formula & symmetry & system & theory & remark & result & experiment \\
\hline
AlAu$_{2}$Zr & #225 & (110) slab, 7.0-Å-thick slab & DFT-r2SCAN & - & vacuum work function 4.3 eV & - \\
Rb2TiSb2 & Ibam & - & DFT-HSE06 & - & V/N 41 Å³/atom & - \\
Cr$_{4}$V$_{3}$ & #148 & Mn substitutional on Cr (next to 8 Cr), site fraction 1/16 & r2SCAN+rVV10 & - & electronic DOS in a window of about ±0.4 eV centered on the Fermi energy 0.782 states/eV per atom & - \\
VRh5 & - & (010) film, about 11 Å thick, with Ru for the outermost Rh & DFT-PBEsol & - & vacuum work function 4.8 eV & - \\
NiSrBaO4 & Cmcm, #63 & - & DFT-HSE06 & - & theoretical band gap E$_{g}$ 0.0 eV & - \\
ordered PbZr$_{0.5}$Ti$_{0.5}$O$_{3}$ & #8 & - & DFT-r2SCAN & - & lattice parameter a 5.967 Å; lattice constant b 5.804 Å; c lattice constant 7.977 Å & - \\
AuHf$_{2}$Pt & #11 & (001) slab, 12.6-Å-thick slab & DFT-r2SCAN & - & vacuum work function 3.1 eV & - \\
MnCo3Ga4 & P4/mmm & Fe substituting for Co (8-fold site), 1 in 12 & DFT-PBEsol & - & electronic DOS in a window of about ±0.4 eV centered on the Fermi energy 0.552 states/eV per atom; DOS spin polarization near E$_{F}$ -3.67 %; total magnetic moment per cell 8.89 μ_B; largest atomic spin magnetic moment 2.334 μ_B & - \\
Pd$_{4}$Sc$_{2}$Zn$_{3}$ & #12 & - & DFT-PBEsol & - & electronic DOS in a window of about ±0.4 eV centered on the Fermi energy 0.358 states/eV per atom & - \\
silver aluminum diselenide & #115 & - & B1WC & - & V/N 24 Å³/atom & AgAlSe2 (I-42d): volume 23.83 Å³/atom (diffraction) \\
BaSr8Ca4 & - & (100) film, about 7 Å thick (on the ordered crystal's own axes) & DFT-r2SCAN & - & electronic DOS in a window of about ±0.2 eV centered on the Fermi energy 1.249 states/eV per atom & - \\
Ni$_{6}$RhW & #139 & (100) slab, 9.1-Å-thick slab & DFT-HSE06 & doubtful: it includes the strain energy of another functional's geometry & E$_{surf}$ 2.1 J m-2 & - \\
Fe$_{7}$Mn & #65 & (010) slab, 9.8-Å-thick slab & DFT-PBEsol & doubtful & electronic DOS in a window of about ±0.2 eV centered on the Fermi energy 1.101 states/eV per atom; DOS spin polarization near E$_{F}$ 20.01 %; largest atomic spin magnetic moment 2.517 μ_B & - \\
Cl$_{3}$RbSr & #62 & (001) slab, 3.8-Å-thick slab & r2SCAN+SOC & - & ionization energy 6.5 eV & - \\
lithium tetraiodogallate & #82 & neutral Li monovacancy, cell size N$_{atoms}$ = 48 & r2SCAN+D3(BJ)-ATM & - & total magnetic moment per cell 1 μ_B; largest atomic spin magnetic moment 0.103 μ_B & - \\
Ti3TaW4 & Cmm2 & (010) surface, 9.0 Å film & DFT-PBEsol & - & theoretical band gap E$_{g}$ 0.0 eV & - \\